## monoclinic Y<sub>2</sub>TiSiO<sub>7</sub> (space group Cm), gap: HSE06, wavelength: 589, thickness: 500
r²SCAN with independent particles and HSE06's gap, at long wavelengths results
static refractive index in the independent-particle approximation: 1.81
long-wavelength birefringence in the independent-particle approximation: 0.029

## orthorhombic dicalcium silicate (space group Pna2<sub>1</sub>), NSP calculation
DFT (r2SCAN) results
calculated band gap: 5.09 eV

## hexagonal sodium barium antimonide (NaBaSb) (space group P-62m)
hybrid DFT (HSE06) results
calculated band gap: 1.35 eV

## orthorhombic BiI<sub>2</sub>Br (space group Pnma)
r²SCAN+D3 results
remark: or more
hole effective mass in the heaviest direction: 50 m_0

## rhombohedral InPb intermetallic (space group R-3m)
anisotropic Eliashberg theory in PBEsol, with spin-orbit coupling results
superconducting transition temperature from anisotropic Eliashberg theory including spin-orbit coupling: 5.4 K

## tetragonal calcium ruthenium phosphide (CaRu<sub>2</sub>P<sub>2</sub>) (space group I4/mmm)
DFT (PBEsol) results
ω<sub>log</sub>: 23.3 meV
λ⟨ω²⟩: 213 meV²

## orthorhombic NbSbO<sub>4</sub> (space group Pnna)
hybrid DFT (HSE06) results
calculated smallest direct gap: 3.75 eV
experimental value: NbSbO4 (Pna21): band gap 3.1 eV (powder)

## zinc-blende ZnS (space group F-43m), temperature: 300, bands: hse06, carriers: holes, doping: 19
derived from HSE06 and from r²SCAN's bands fitted to HSE06's (with spin-orbit coupling) results
calculated energy gap including spin-orbit interaction: 3.26 eV
experimental value: band gap 3.6 eV (sphalerite, at Γ)

## cubic scandium ruthenium antimonide (ScRuSb) (space group F-43m)
DFT (PBEsol) results
net spin moment: 0.00 μB per atom

## monoclinic LiSi<sub>2</sub>P<sub>3</sub> (space group Cc)
DFT (r2SCAN) results
theoretical density: 2.29 g cm⁻³
energy above the convex hull of competing phases: 4 meV atom⁻¹
cohesive energy per atom: 3.88 eV atom⁻¹

## orthorhombic BaCdOS (space group Pnma)
DFT (r2SCAN) results
net spin moment: 0.00 μB per atom

## orthorhombic radium niobium oxide (Ra<sub>2</sub>Nb<sub>2</sub>O<sub>7</sub>) (space group Cmc2<sub>1</sub>)
a switching path (energies and Berry phases in r²SCAN) results
intrinsic coercive field: 7.4 MV/cm

## Pt5PbGe (space group I4mm)
DFT (r2SCAN) results
net spin moment: 0.00 μB per atom

## La3Ge6N11 (space group P4bm)
DFT (r2SCAN) results
ΔE<sub>f</sub>: -0.70 eV atom⁻¹

## CaAl2O4 (space group P21/m)
hybrid DFT (HSE06) results
ΔE<sub>f</sub>: -3.16 eV atom⁻¹
experimental value: CaAl2O4 (amorphous): formation enthalpy -545 kcal/mol (298 K, glass)

## cubic CuZn intermetallic (space group P2<sub>1</sub>3), wavelength: 633, thickness: 10
DFT (PBEsol) results
lowest principal plasma energy: 8.10 eV
intermediate-to-maximum principal plasma frequency ratio: 1
reflectivity R(λ = 633 nm): 61 %
plasmonic figure of merit −ε′/ε″ at 633 nm: 0.39
CIE L*: 84
colour coordinate a*: -2

## cubic AuGaSn intermetallic (space group P2<sub>1</sub>3)
r²SCAN+rVV10 results
solar-weighted absorptance of a planar surface: 21 %
plasmonic figure of merit −ε′/ε″ at 633 nm: 0.81
reflectivity R(λ = 633 nm): 74 %
luminous transmittance in daylight (10 nm film): 17 %
reflectance contrast between polarisations at 633 nm: 0 points
mean interband contribution to Im ε between 800 and 2500 nm: 54.4

## orthorhombic thallium tantalum sulfide (TlTaS<sub>3</sub>) (space group Pnma)
r²SCAN+rVV10 results
DOS effective mass of electrons m<sub>de</sub>: 1.87 m_0
lightest principal electron mass: 0.33 m_0
largest principal value of the conduction-band effective mass tensor: 3.52 m_0
energy of the next band above the CBM at the same k-point, relative to the CBM: 0.14 eV
hole density-of-states effective mass: 1.39 m_0
minimum eigenvalue of the hole effective-mass tensor: 0.98 m_0

## orthorhombic lithium iridium germanide (Li<sub>4</sub>IrGe) (space group Immm)
DFT (r2SCAN) results
net spin moment: 0.00 μB per atom

## cubic calcium nickel rhodium hydride (Ca<sub>2</sub>NiRhH<sub>6</sub>) (space group Fm-3m)
phonons alone in r²SCAN, at 300 K results
electron λ<sub>mfp</sub> (300 K, r2SCAN): 53.1 nm

## orthorhombic perovskite scandium aluminate
DFT (r2SCAN) results
compression modulus: 229 GPa
experimental value: bulk modulus 218 GPa (orthorhombic perovskite, 298 K)

## monoclinic lithium tetrachloroaluminate (space group P2/c)
r²SCAN+rVV10 results
theoretical density: 2.47 g cm⁻³
cohesive energy per atom: 3.67 eV atom⁻¹

## monoclinic zirconium tritelluride (space group P2<sub>1</sub>/m), wavelength: 633, thickness: 10
DFT (r2SCAN) results
chroma √(a*² + b*²): 5
solar-weighted absorptance of a planar surface: 55 %
luminous transmittance T<sub>lum</sub> at a film thickness of 10 nm: 47 %
hyperbolic window width ΔE: 0.50 eV

## Na3VO4 (space group Pmn21)
DFT (r2SCAN) results
highest Γ-point phonon frequency without LO–TO splitting: 845 cm^-1
dominant Raman peak position (700–1400 cm⁻¹ window): 841 cm^-1
Raman efficiency of the most intense line between 700 and 1400 cm⁻¹: 65.1 10⁻⁹ per cm and steradian
total Raman scattering efficiency in the 700–1400 cm⁻¹ range (excluding LO modes): 91.6 10⁻⁹ per cm and steradian
Raman area ratio A<sub>peak</sub>/A<sub>total</sub> (strongest peak within 700–1400 cm⁻¹ over full spectrum): 39 %

## Na4AlGe (space group P4/nmm)
DFT (PBEsol) results
ΔE<sub>f</sub>: -0.08 eV atom⁻¹

## rhombohedral zinc chloride (space group R-3m)
r²SCAN+rVV10 results
average volume per atom: 20.9 Å^3/atom
experimental value: ZnCl2 (P21/c): volume 25.10 Å³/atom (diffraction)

## orthorhombic potassium copper oxide (KCuO) (space group Cmcm)
hybrid DFT (HSE06) results
calculated smallest direct gap: 2.39 eV

## γ-TiH (space group P42/mmc)
r²SCAN, from the Fermi surface results
directionally averaged Drude plasma energy: 3.29 eV

## triclinic CsBrCl<sub>4</sub> (space group P-1)
r²SCAN+rVV10 results
ΔE<sub>f</sub>: -0.95 eV atom⁻¹

## tetragonal ThAu<sub>2</sub>Al<sub>2</sub> intermetallic (space group P4/nmm)
isotropic Eliashberg theory in PBEsol results
superconducting T<sub>c</sub> within the isotropic approximation to Eliashberg theory: 0.0 K

## tetragonal potassium lanthanum oxide (KLaO<sub>2</sub>) (space group P4/nmm)
hybrid DFT (HSE06) results
net spin moment: 0.00 μB per atom

## tetragonal palladium gold thallium selenide (Pd<sub>4</sub>AuTl<sub>3</sub>Se<sub>2</sub>) (space group I4/mmm)
r²SCAN+rVV10 results
net spin moment: 0.00 μB per atom